Calculated properties

1. VPd3Cu2 (P4/mmm, no. 123): rMS-RPBEl (remark: doubtful: it includes the strain energy of another functional's geometry) E_f -0.19 eV per atom
2. Pd2AuGa2 (P4/mbm, no. 127): PET-OMat-S (machine-learned potential) E_f -0.48 eV per atom
3. Cd2In2O5 (R3m): MACE-MPA-0 (machine-learned potential) E_f -1.43 eV per atom
4. MgRuIrSn (F-43m, no. 216): PET-OMat-S (machine-learned potential) E_f -0.27 eV per atom
5. Ti2RuPtBi2 (I-42d): HSE06 E_f -0.60 eV per atom
6. Sr4Ti4O11 (Pmm2, no. 25): PBEsol E_f -3.13 eV per atom
7. Hf3TiBi2P2 (P3m1, no. 156): r²SCAN E_f -0.90 eV per atom
8. Co4BC (Fdd2, no. 43): r²SCAN (remark: doubtful: the cell's symmetry or starting geometry may have kept it from a lower structure) E_f 0.17 eV per atom
9. B-Nb2O5 (C2/c): r²SCAN E_f -2.95 eV per atom; vs experiment: Nb2O5 (monoclinic): formation enthalpy -1897 kJ/mol (298 K)
10. RhTeBr (P3m1, no. 156): r2SCAN+D3(BJ) E_f -0.63 eV per atom
11. HfZrTaTeSe5 (Cm): r2SCAN+D3(BJ) E_f -1.22 eV per atom
12. HfZr3Nb (P-1, no. 2): r²SCAN E_f 0.07 eV per atom
13. stannous sulfide (SnS) (Cmc21, no. 36): rVV10 E_f -0.62 eV per atom; vs experiment: SnS (Pnma): formation enthalpy -0.518 eV/atom (298 K)
14. BaMgO2 (P3121, no. 152): r²SCAN E_f -2.81 eV per atom
15. Ni3Cu7 (C2/m, no. 12): OFR2 (remark: doubtful: it includes the strain energy of another functional's geometry) E_f 0.02 eV per atom
16. SrAuGa2Sn (Imm2, no. 44): PBEsol+D3(BJ) (remark: doubtful: it includes the strain energy of another functional's geometry) E_f -0.57 eV per atom
17. Ni6CoCu2In6 (R-3, no. 148): PET-OMat-S (machine-learned potential) E_f -0.01 eV per atom
18. InGa3Se4 (Cm, no. 8): SevenNet-l3i5+D3(BJ) (machine-learned potential) E_f -0.53 eV per atom
19. Cd2Si2PAs3 (C2, no. 5): r²SCAN E_f -0.22 eV per atom
20. Ca4YSe5 (I4/m, no. 87): HSE06 (remark: doubtful: it includes the strain energy of another functional's geometry) E_f -2.14 eV per atom
21. YScTa2Ir4Sb3P (Pm, no. 6): TPSS (remark: doubtful: it includes the strain energy of another functional's geometry) E_f -0.65 eV per atom
22. RuGa2 (Fddd): mBEEF (remark: doubtful: it includes the strain energy of another functional's geometry) E_f -0.50 eV per atom; vs experiment: formation enthalpy -123 kJ/mol, or -0.4249 eV/atom (powder, high-temperature direct synthesis calorimetry)
23. Hf2Ni2AlAs (I-42d, no. 122): WC (remark: doubtful: it includes the strain energy of another functional's geometry) E_f -0.72 eV per atom
24. CuAlGe (F-43m, no. 216): PBEsol E_f -0.11 eV per atom
25. Mo6SbAs (Pm-3): rSCAN E_f 0.06 eV per atom
26. PdZrMoSe6 (Cm), sheet, 1 layer: MACE-MPA-0 (machine-learned potential) (remark: doubtful: it includes the strain energy of another functional's geometry) E_f -0.65 eV per atom
27. Hf2ZrS3Se3 (P31m, no. 157), nanosheet, 1-layer-thick film: rVV10 E_f -1.40 eV per atom
28. Sc4Ir2Rh (R-3m): PET-OMat-S (machine-learned potential) E_f -0.92 eV per atom
29. PtGeS (Pca21, no. 29): MACE-MPA-0 (machine-learned potential) E_f -0.58 eV per atom
30. GaAl5As4Sb2 (P2): r2SCAN+D3(BJ) (remark: doubtful: it includes the strain energy of another functional's geometry) E_f -0.44 eV per atom
31. TiNi2Al5 (I4/mmm, no. 139): PET-OMat-S (machine-learned potential) E_f -0.54 eV per atom
32. CdSnWO6 (P42nm, no. 102): r2SCAN+rVV10 E_f -1.96 eV per atom